BaPbWO<sub>6</sub> (#149) by HSE06 → calculated band gap 2.76 eV
ZnPbTe<sub>2</sub> (#115) by LDA → calculated band gap 0.00 eV
TaNbO<sub>2</sub>Br<sub>4</sub>I<sub>2</sub> (#8), +0.8% uniaxial strain along [001] by HSE06+D3(BJ) → calculated smallest direct gap 1.829 eV
K<sub>2</sub>Li<sub>2</sub>PtO<sub>4</sub> (#12) by mBEEF → formation energy -1.55 eV/atom
LaYPd<sub>4</sub>Al<sub>2</sub> (#187) by PET-OMat-S (machine-learned potential) → elastic constant C44 28.84 GPa, Poisson's ratio (Hill average) 0.335, longitudinal speed of sound in a polycrystal 4.341 km/s, transverse speed of sound in a polycrystal 2.161 km/s, elastic Debye temperature 265.7 K
CdAsP (#24) by LDA → volume 22.2 Å³/atom
Rb4Sr4AsPBi2 (I4mm), on the lattice of Cs4Sr4AsPBi2 by HSE06 → calculated smallest direct gap 1.145 eV
strontium magnesium lead telluride (Sr₂MgPbTe₄) (P2/m, #10) by GGA-PBEsol → static dielectric constant 20.3
CsH2N (P21/m) by r²SCAN → static dielectric constant 16.4
Nb2S (P4/nmm) by rVV10 → volume 18.0 Å³/atom
Mo<sub>2</sub>W<sub>7</sub> (#164), on the lattice of Ti2W7 by GGA-PBEsol → resistivity from phonons at 300 K (in the basal plane) 6.007 μΩ cm, resistivity from phonons at 300 K (along c) 5.796 μΩ cm, electron-phonon coupling constant λ 0.299, electrons' mean free path at 300 K 15.21 nm
BePd<sub>2</sub> (#139) by GGA-PBEsol → volume 12.1 Å³/atom
Mg2Cd3S5 (R3m), -0.75% biaxial strain in the (0001) plane by PET-OMAD-S (machine-learned potential) → energy relative to the unstrained cell 0.762 meV/atom, mean in-plane stress, positive in tension -0.703 GPa
NaLiH<sub>4</sub>O<sub>2</sub>BrI (#6), at 4 GPa by GGA-PBEsol → calculated smallest direct gap 4.103 eV
CsC (#71) by HSE06 → volume 35.6 Å³/atom
BGa<sub>2</sub>As<sub>2</sub>Sb (#156) by r²SCAN → density 5.497 g/cm³, mean distance to the nearest neighbour 2.298 Å, lattice constant a 3.905 Å, lattice constant c 9.649 Å, mean distance from the B site to its 4 nearest neighbours 2.299 Å
MgLaZn<sub>2</sub>Cd (#119) by GGA-PBEsol → formation energy -0.27 eV/atom
CaPN (#11) by GGA-PBEsol → mean distance from the P site to its first shell of neighbours 1.635 Å
InGeSbS (#156) by PBEsol+D3(BJ) → mean electron effective mass 0.25 m_e
β-gallium(III) oxide (#12) by rVV10 → volume 11.1 Å³/atom; vs measured: volume = 10.44 Å³/atom (273 K, diffraction)
Cu<sub>3</sub>CdZn<sub>2</sub>O<sub>6</sub> (#156) by LDA → density of states within about 0.4 eV of the Fermi level 0.690 states/eV per atom, largest spin moment on one atom 0.004 μB
CsRbCa<sub>2</sub>Sb<sub>2</sub> (#99) by r²SCAN → density 3.516 g/cm³, mean distance to the nearest neighbour 3.405 Å, lattice constant a 5.432 Å, lattice constant c 8.677 Å, mean distance from the Sb site to its 4 nearest neighbours 3.176 Å
HfPt<sub>4</sub>Se<sub>9</sub>Te (#156), +2.4% biaxial strain in the (0001) plane, other dimensions held by LDA → calculated band gap 0.00 eV
InAl<sub>4</sub>P<sub>3</sub>As<sub>2</sub> (#44), -2.4% biaxial strain in the (001) plane by SevenNet-l3i5 (machine-learned potential) → energy relative to the unstrained cell 8.358 meV/atom, mean in-plane stress, positive in tension -2.456 GPa
TiZrSe<sub>4</sub> (#164) by r²SCAN+D3(BJ) → formation energy -1.42 eV/atom
NaScIn<sub>2</sub>Cl<sub>6</sub> (#146) by DD-PBE0 → calculated smallest direct gap 5.107 eV
KAuCdS<sub>2</sub> (#13) by r²SCAN (remark: doubtful: two programs disagree under PBEsol) → mean distance from the Au site to its 2 nearest neighbours 2.315 Å
YAuSe<sub>2</sub> (#12) by evGW0@PBEsol → calculated smallest direct gap 3.467 eV
BeOsPb (#107) by r²SCAN → lowest optical phonon at the zone centre (negative if imaginary) 61.80 cm⁻¹
GaAl3Sb4 (R3m) by r²SCAN (remark: without LO-TO splitting) → highest zone-center phonon frequency 329 cm-1
TiTaV<sub>2</sub>Ge<sub>2</sub> (#99) by HSE06 (remark: without LO-TO splitting) → highest zone-center phonon frequency 343 cm-1
FeAlO<sub>4</sub> (#14), on the lattice of RuAlO4 by CHGNet 0.3.0 (machine-learned potential) → lowest optical phonon at the zone centre (negative if imaginary) 116.7 cm⁻¹